[PBEsol] Al3P2As (space group P3m1), -3.6% biaxial strain in the (0001) plane: volume = 20 A^3/atom
[SevenNet-l3i5 (machine-learned potential)] Ba3SrTa2O9 (space group P-3m1), (11-20)-plane biaxial strain: +2%: volume = 17 A^3/atom [measured: unstrained Ba3SrTa2O9 (P63/mmc): volume = 16.34 Å³/atom (diffraction)]
[PET-MAD-S 1.6 (machine-learned potential)] Bi3As5 (space group R3m), under 3 GPa (remark: doubtful: it relaxed to a cell whose proportions differ from the given one's by over 8%): volume = 26 A^3/atom
[PBEsol] ScPb2NbO6 (space group Pmm2), uniaxial strain ∥ [010]: -1.6%: volume = 14 A^3/atom
[PET-MAD-S 1.6+D3(BJ) (machine-learned potential)] ordered CsCl0.5Br0.5 (space group R-3m): volume = 44 A^3/atom
[SevenNet-l3i5 (machine-learned potential)] Pd2Ni2SiGe3 (space group Pm): volume = 15 A^3/atom
[PBE+U] Mn2Fe2Nb2O9 (space group P-3c1): volume = 12 A^3/atom
[SevenNet-0 (machine-learned potential)] B2 NiTi: volume = 14 A^3/atom [measured: NiTi (P21/m): volume = 13.73 Å³/atom (diffraction)]
[r2SCAN] LiInS2 (space group Pna21): volume = 23 A^3/atom [measured: volume = 22.43 Å³/atom (diffraction)]
[LDA] CsCl-type MgPd (space group Pm-3m): volume = 15 A^3/atom [measured: volume = 15.78 Å³/atom (diffraction)]
[PBEsol] KTiPBr2 (space group P-6m2): volume = 28 A^3/atom
[MACE-MPA-0 (machine-learned potential)] Na2TaNbO6 (space group R3), under 4 GPa: volume = 12 A^3/atom
[PBEsol] Co2NiZn (space group P4/mmm): volume = 11 A^3/atom
[PBEsol] LiCo3C (space group Pm-3m), spin-restricted: volume = 10 A^3/atom
[PBEsol] PbSc2ZrO6 (space group I-42m): volume = 12 A^3/atom
[PBE] LaP5 (space group P2_1/m), (001)-plane biaxial strain: +1.5% (remark: doubtful: this method may have relaxed the cell to another structure than the given one): volume = 22 A^3/atom
[PBEsol] ordered Hf0.25Zr0.75Se2 (space group P-43m): volume = 23 A^3/atom
[SevenNet-l3i5 (machine-learned potential)] Zn6S5Se (space group P3m1), -3% biaxial strain in the (0001) plane: volume = 20 A^3/atom
[PBEsol] FePtNi2 (space group R-3m), uniaxial strain ∥ [0001]: +1%: volume = 12 A^3/atom
[PBE+D3(BJ)] InPS2Te2 (space group C2): volume = 29 A^3/atom
[PBE] LaIrPb3 (space group I4mm): volume = 29 A^3/atom
[PBEsol] PbRhPAs (space group P3m1): volume = 23 A^3/atom
[PBE] YGa4AlN6 (space group Cm): volume = 12 A^3/atom
[PBEsol] ZrZn3 (space group I4/mmm): volume = 16 A^3/atom
[LDA+U] HfZrO4 (space group P-4m2): volume = 11 A^3/atom
[rev-vdW-DF2] 1T-TiSe2 (space group P-3m1), +2% biaxial strain in the (0001) plane: volume = 22 A^3/atom [measured: unstrained TiSe2 (P-3m1): volume = 21.80 Å³/atom (diffraction)]
[r2SCAN] ordered GeS0.5Se0.5 (space group R-3m): volume = 21 A^3/atom
[MACE-MPA-0 (machine-learned potential)] Cd2Bi2O7 (space group Fd-3m): volume = 15 A^3/atom
[EAM (force field)] Al3Cu (space group Pm-3m): volume = 16 A^3/atom
[PBEsol] RuMo2Al (space group Fm-3m): volume = 15 A^3/atom
[MACE-MPA-0 (machine-learned potential)] ordered Hf0.5Ti0.5O2 (space group P2/c): volume = 11 A^3/atom
[LDA+U] A-type Sc2O3: volume = 11 A^3/atom [measured: Sc2O3 (Ia-3): volume = 11.80 Å³/atom (diffraction)]